DFT results

Within r2SCAN meta-GGA, SrAg<sub>2</sub>Al<sub>3</sub> (P6/mmm, hexagonal) is found to have a formation energy per atom of -0.3 eV atom⁻¹.
Within r2SCAN meta-GGA, FeCoPd4Pt10 (C2/m) is found to have a DOS within ~0.4 eV of E<sub>F</sub> of 0.897 states/eV per atom, an electron spin polarization in an energy window around E<sub>F</sub> of -9.17 % and a maximum local spin moment of 3.522 μB.
WCo<sub>2</sub>Pt (I-4m2, tetragonal) (ferromagnetic configuration) was studied in OFR2 (remark: doubtful: it includes the strain energy of another functional's geometry), where its formation energy per atom equals -0.1 eV atom⁻¹.
Within PET-OMat-S (machine-learned potential), SnGeSi<sub>3</sub> (Imm2, orthorhombic) (remark: without LO-TO splitting) is found to have a top zone-centre optical mode of 451 cm^-1.
Within HLE16, C<sub>2</sub>H<sub>8</sub>ZnN<sub>2</sub>O<sub>4</sub>Te<sub>2</sub> (P2<sub>1</sub>/c, monoclinic) (8 GPa) (remark: doubtful) is found to have a directionally averaged hole effective mass (harmonic mean) of 1.052 mₑ.
Within TASK, NaAu3HfTe4 (P-43m) (+1.2% biaxial strain in the (001) plane) is found to have a calculated smallest direct gap of 1.399 eV.
HfSnPt<sub>2</sub>S<sub>8</sub> (P2/m, monoclinic) (lattice parameters set to HfSnPt<sub>2</sub>Se<sub>8</sub> values) was studied in rSCAN, where its calculated smallest direct gap equals 1.210 eV.
Within r2SCAN meta-GGA, V<sub>2</sub>Fe<sub>2</sub>PtNi<sub>3</sub> (I4mm, tetragonal) is found to have a volume per atom of 12 Å³/atom.
Within PET-OMat-S (machine-learned potential), Hf<sub>2</sub>Co<sub>3</sub>NiSi<sub>4</sub> (P-4m2, tetragonal) is found to have a volume per atom of 13 Å³/atom.
ZnHF (Pmn2<sub>1</sub>, orthorhombic) was studied in r2SCAN meta-GGA, where its average electron effective mass equals 0.34 mₑ.
Within r2SCAN+D3(BJ), AgSbS<sub>16</sub>F<sub>6</sub> (C2/c, monoclinic) (2 GPa) is found to have a calculated smallest direct gap of 2.638 eV.
W<sub>4</sub>IrPt<sub>3</sub> (Fmm2, orthorhombic) was studied in BEEF-vdW, where its DOS within ~0.2 eV of E<sub>F</sub> equals 0.572 states/eV per atom.
Ni<sub>2</sub>AgCu<sub>5</sub> (C2/m, monoclinic) (+2% [001] uniaxial strain) was studied in DFT (PBEsol), where its DOS within ~0.2 eV of E<sub>F</sub> equals 0.559 states/eV per atom, its maximum local spin moment equals 0.000 μB, its energy difference ΔE with respect to the unstrained lattice equals 2.385 meV/atom and its uniaxial stress (tension positive) equals 3.348 GPa.
InAlPSb (P-4m2, tetragonal) (lattice parameters set to GaAlPSb values) was studied in HSE06 hybrid DFT, where its calculated energy band gap equals 0.9 eV.
Within MEAM (force field), VPd<sub>5</sub> (Cmmm, orthorhombic) is found to have a frequency of the lowest Γ-point optical mode (negative values denote imaginary frequencies) of 122.0 cm^-1.
CoPt (P-3m1, trigonal) was studied in PBEsol+DMFT, where its max. long-lived d moment (PM state) equals 1.300 μB, its largest unscreened (instantaneous) d-shell local moment equals 1.806 μB and its effective mass enhancement equals 2.802.
Within SevenNet-l3i5 (machine-learned potential), Pt<sub>5</sub>Cu (Cmmm, orthorhombic) is found to have a compression modulus of 221 GPa.
Within rev-vdW-DF2, GeSb<sub>2</sub>SeTe<sub>3</sub> (Pm, monoclinic) (-3% isotropic strain within the (001) plane) is found to have an energy difference ΔE with respect to the unstrained lattice of 12.93 meV/atom and a mean in-plane normal stress in the tension-positive convention of -2.333 GPa.
Within DFT (PBEsol), Co<sub>4</sub>NiAg<sub>3</sub> (R-3m, rhombohedral) is found to have a volume per atom of 13 Å³/atom.
Within PET-OMat-S (machine-learned potential), Eu<sub>6</sub>FeCoC<sub>8</sub> (P-1, triclinic) is found to have a volume per atom of 16 Å³/atom.
Within r2SCAN meta-GGA, a sheet of TiS<sub>2</sub> is found to have an average in-plane Young's modulus Y<sub>2D</sub> of 85.52 N/m.
Within DFT-LDA, Sn2BiAsSe2S3 (Cm) is found to have a formation energy per atom of -0.3 eV atom⁻¹.
WMo<sub>3</sub> (Fm-3m, cubic) (5 GPa) was studied in HSE06 hybrid DFT, where its compression modulus equals 320 GPa.
Ba<sub>2</sub>SnO<sub>2</sub>Te<sub>2</sub> (P2<sub>1</sub>/m, monoclinic) was studied in LAK, where its average electron effective mass equals 0.57 mₑ.
Cd<sub>5</sub>Sn<sub>2</sub>S<sub>7</sub> (C2/m, monoclinic) (2 GPa) was studied in DFT (PBEsol), where its reflectance at 589 nm equals 45.27 %, its refractive index at 589 nm equals 3.542, its extinction coefficient at 589 nm equals 2.293, its refractive index at 193 nm equals 1.273 and its extinction coefficient at 193 nm equals 2.001.
Within r2SCAN+SOC, Pd2Ga (C2/m) is found to have a formation energy per atom of -0.6 eV atom⁻¹. In the lab, Pd2Ga (Pnma) shows a formation enthalpy of -193 kJ/mol (give or take 0.021, by high-temperature direct synthesis calorimetry).
W<sub>5</sub>AlN<sub>6</sub> (P3m1, trigonal) was studied in DFT (PBEsol) (remark: without LO-TO splitting), where its top zone-centre optical mode equals 799 cm^-1.
Within r2SCAN meta-GGA, Zn4SSe3 (Pmm2) is found to have an isotropic aggregate V<sub>S</sub> of 2.500 km s⁻¹ and an elastic-constant Debye temperature T<sub>D</sub> of 297.1 K.
Within r2SCAN meta-GGA, BaCdAsF (P4/nmm, tetragonal) is found to have a unit-cell edge length a of 4.426 Å, a ρ of 6.083 g/cm^3 and a mean nearest-neighbour distance of 2.721 Å. Experimentally, it has a = 4.401 Å (powder).
Na<sub>2</sub>CdBr<sub>4</sub> (Cmmm, orthorhombic) (-2.25% [001] uniaxial strain, lateral dimensions fixed) was studied in mTASK (remark: doubtful), where its directionally averaged hole effective mass (harmonic mean) equals 1.716 mₑ.
Within DFT (PBEsol), RbKH<sub>2</sub>I<sub>4</sub> (I422, tetragonal) (+1.5% [100] uniaxial strain) is found to have an energy difference ΔE with respect to the unstrained lattice of 0.289 meV/atom and a uniaxial stress (tension positive) of 0.208 GPa.
Within r2SCAN meta-GGA, Mg<sub>6</sub>Zn<sub>3</sub>HgS<sub>2</sub>Te<sub>8</sub> (Cm, monoclinic) (+1% isotropic strain within the (100) plane) is found to have a volume per atom of 31 Å³/atom.